Simulation summary

| Crystal | Space group | System | Functional | Remark | Result | experiment |
|---|---|---|---|---|---|---|
| Ni₂CuIn₃ | P3̄m1 | - | DFT (PBEsol) | - | density of states within about 0.2 eV of the Fermi energy 0.317 states/eV per atom; VRH shear modulus G 38.68 GPa; E_VRH 105.3 GPa; second-order elastic constant C11 196.9 GPa; second-order elastic constant C12 100.5 GPa; second-order elastic constant C13 81.71 GPa | - |
| Be₂TeSe | Cmmm | - | DFT (LDA) | - | m_h* (harmonic average over directions) 0.447 m_0; VRH shear modulus G 30.78 GPa; E_VRH 79.88 GPa; highest zone-center phonon frequency of the computed cell 555.5 cm⁻¹; Poisson's ratio (Hill) 0.298; polycrystalline longitudinal sound velocity 4.774 km/s | - |
| Al4PAs2Sb | I-42m | - | PET-OMat-S (machine-learned potential) | - | mean atomic volume 24 Å^3/atom | - |
| Hf₃STe₅ | P3m1 | - | BEEF-vdW | - | density of states within about 0.2 eV of the Fermi energy 0.234 states/eV per atom | - |
| Li₂ZnSnSe₂Te₂ | C2 | - | hybrid DFT (HSE06) | - | conduction-band effective mass 0.19 m_0 | - |
| Zr₂N₂O | I4/mmm | - | CAM-B3LYP | - | calculated band gap 5.7 eV | - |
| RuSn₂ | I4/mcm | ε_biax = +2% in the (110) plane | HISS | - | mean atomic volume 19 Å^3/atom | unstrained RuSn2 (I4/mcm): volume = 19.37 Å³/atom (diffraction) |
| NaInZrF₆ | P312 | - | r2SCAN+SOC | - | ΔH_f -3.3 eV/atom | - |
| HfV₃P₂ | I4mm | ε_biax = -1.5% in the (110) plane | HISS | - | calculated band gap 0.0 eV | - |
| SrCu₂O₂ | I4₁/amd | -2% [001] uniaxial strain | hybrid DFT (HSE06) | - | calculated band gap 3.2 eV | unstrained SrCu2O2 (I41/amd): band gap = 3.3 eV (298 K) |
| Na3InI2Cl4 | P-1 | - | DFT (PBEsol) | - | ΔH_f -1.4 eV/atom | - |
| Ba₂LaBiO₆ | C2/m | - | DFT (LDA) | doubtful: it includes the strain energy of another functional's geometry | ΔH_f -2.7 eV/atom | - |
| Sr₂PtCuAs₂ | P6̄m2 | - | PET-MAD-S 1.6 (machine-learned potential) | - | ΔH_f -1.0 eV/atom | - |
| L10 CrPt | P4/mmm | - | HSE12 | - | calculated band gap 0.0 eV | - |
| Li₂AlGaI₈ | C2 | - | r2SCAN+D3(BJ) | - | conduction-band effective mass 1.15 m_0 | - |
| LaTiNiAs2 | I-4m2 | - | PET-OMat-S (machine-learned potential) | - | bulk modulus K 87 GPa | - |